DFT results

* VSiSe (space group P4/nmm): r²SCAN+rVV10 volume 16.7 Å³/atom
* SnSr6O8 (space group Fm-3m): PBEsol+D3(BJ) volume 16.7 Å³/atom
* Zn2HgCdTe4 (space group Pm), Pm ordered phase, 46% dissimilar pairs: Stillinger-Weber (force field) volume 31.0 Å³/atom
* WMoV4Ti2C4 (space group Cm): HSE06 hybrid DFT volume 11.5 Å³/atom
* ZrSeTe (space group P3m1), +2.4% (0001) biaxial strain: rev-vdW-DF2 volume 28.4 Å³/atom
* C7H8S (space group P21): HSE06+D3 volume 10.6 Å³/atom
* Ni2In-type barium fluoride, pressure: 8 GPa: DFT-LDA volume 14.3 Å³/atom [measured: BaF2 (Fm-3m) at ambient pressure: volume = 19.86 Å³/atom (diffraction)]
* Ta8CP3 (space group P422): GGA-PBEsol volume 14.7 Å³/atom
* orthorhombic osmium diboride: GGA-PBEsol volume 9.1 Å³/atom [measured: volume = 9.14 Å³/atom (diffraction)]
* AuCu2Y3 (space group P4/mmm): GGA-PBEsol volume 20.9 Å³/atom
* Sc2GeS4 (space group C2/m): MACE-MPA-0 (machine-learned potential) volume 21.8 Å³/atom
* HgCdZn2Se4 (space group I-42m): GGA-PBEsol volume 25.3 Å³/atom
* LaCdSrBaTe4 (space group P2/m): GGA-PBEsol volume 34.5 Å³/atom
* C4H10 (space group P21/c), -2.4% (001) biaxial strain: HSE06+D3 (remark: doubtful: two programs disagree under rVV10) volume 7.5 Å³/atom
* C14H14N4O6 (space group P-1), +2.4% [010] uniaxial strain: HSE06+D3 volume 9.0 Å³/atom [measured: unstrained C14H14N4O6 (P-1): volume = 9.12 Å³/atom (100 K, diffraction)]
* InAlHgS2Te2 (space group C2): r2SCAN meta-GGA volume 29.8 Å³/atom
* C12H12CrO6 (space group R3), at 1 GPa: rVV10 volume 9.1 Å³/atom [measured: C12H12CrO6 (R3) at ambient pressure: volume = 10.30 Å³/atom (293 K, diffraction)]
* bismuth monotelluride (BiTe) (space group Fm-3m): MACE-MPA-0 (machine-learned potential) volume 34.4 Å³/atom [measured: volume = 33.85 Å³/atom (diffraction)]
* IrY5LaSe2 (space group Amm2): MACE-MPA-0 (machine-learned potential) volume 25.6 Å³/atom
* GeBi2Te4 (space group R-3m): r²SCAN+rVV10 volume 32.5 Å³/atom [measured: volume = 29.61 Å³/atom (diffraction)]
* Li2SrBaS2F2 (space group P4mm): r2SCAN meta-GGA volume 18.7 Å³/atom
* Bi4Cd3MgCu4 (space group P-43m): GGA-PBEsol volume 21.9 Å³/atom
* AlNb2N (space group P63/mmc): HSE06 hybrid DFT volume 13.7 Å³/atom
* TiHf2SiC4 (space group P3m1), P3m1 ordered phase, 30% dissimilar pairs: r2SCAN meta-GGA volume 13.8 Å³/atom
* C3H3BrN2O3 (space group P21/m), pressure: 4 GPa: rVV10 volume 9.9 Å³/atom
* InNiPtMg (space group F-43m), +1% [111] uniaxial strain: vdW-DF3-opt2 volume 15.7 Å³/atom
* Ni2Pd4Ti2B (space group I4/mmm): MACE-MPA-0 (machine-learned potential) volume 13.5 Å³/atom
* ZnAg2Gd (space group C2/c): PET-OMat-S (machine-learned potential) volume 20.9 Å³/atom
* AuPd8Ge2 (space group C2/m): GGA-PBEsol volume 14.9 Å³/atom
* Cu3Ir4Fe2 (space group C2/m): PET-OMat-S (machine-learned potential) volume 13.1 Å³/atom
* cubic NO2 (space group Im-3): rev-vdW-DF2 volume 12.8 Å³/atom [measured: volume = 12.94 Å³/atom (100 K, diffraction)]
* cubic BTO, pressure: 16 GPa: PET-OMat-S (machine-learned potential) volume 12.1 Å³/atom [measured: BaTiO3 (Pm-3m) at ambient pressure: volume = 13.14 Å³/atom (298 K, diffraction)]